Calculated properties

Crystal & Symmetry & Case & Functional & Remark & Result & experimental value \\
\hline
tetragonal Ru$_2$Mg$_2$P(100) slab & P4/mbm & film thickness 12.0 Å & rMGGAC & - & vacuum work function 3.41 eV & - \\
cubic RhLaBa$_2$O$_6$(110) slab & Fm$\bar{3}$m & film thickness 12.0 Å & PBEsol & - & net magnetization 0.20 μ_B/atom & - \\
tetragonal lithium aluminum selenide & I-42d & (110)-oriented surface, d$_{slab}$ = 4.1 Å & TM & - & calculated electronic band gap 3.43 eV & bulk LiAlSe2 (Pna21): band gap = 3.6 eV (powder, optical band gap) \\
tetragonal AuCsC$_2$ & P4/mmm & - & r2SCAN & - & atomic volume 29.7 A^3/atom & - \\
tetragonal TiZr$_3$N$_4$(100) slab & I4/mmm & film thickness 6.7 Å & r2SCAN+SOC & doubtful & density of electronic states g(E) within roughly 0.2 eV on either side of the Fermi level 0.391 states/eV per atom & - \\
monoclinic CdK$_2$SbH(010) slab & P2$_1$/m & film thickness 9.6 Å & PBEsol & - & calculated electronic band gap 1.41 eV & - \\
monoclinic TiHfMg$_2$P$_3$N & C2/m & - & r2SCAN & - & atomic volume 16.6 A^3/atom & - \\
orthorhombic Cu$_4$YLaSi$_4$ & Cmmm & - & r2SCAN & - & ρ 6.048 g/cc; mean NN distance 2.535 angstrom; lattice parameter along the a axis 5.751 angstrom; b 9.890 angstrom; lattice constant c 5.738 angstrom; avg. distance from Y to its 16 NNs 3.151 angstrom & - \\
tetragonal Ni$_4$ScAs$_2$ & P4$_2$/mnm & neutral v$_\text{As}$, periodic cell with 28 atoms & r2SCAN & - & average outward displacement of the defect's nearest neighbors -0.082 angstrom; maximum change in position of a host atom 0.510 angstrom & - \\
cubic Ca$_3$BaO$_4$ & Pm$\bar{3}$m & - & rigid-ion Morse (force field) & - & atomic volume 15.5 A^3/atom & - \\
orthorhombic In$_5$AuPd$_6$ & Immm & - & PBEsol & - & density of electronic states g(E) within roughly 0.4 eV on either side of the Fermi level 0.365 states/eV per atom & - \\
chalcopyrite MgGeP$_2$ & - & Hf$_\text{Mg}$, substituted fraction x = 1/8 & r2SCAN+D3(BJ) & - & substitutional energy 1.43 eV & - \\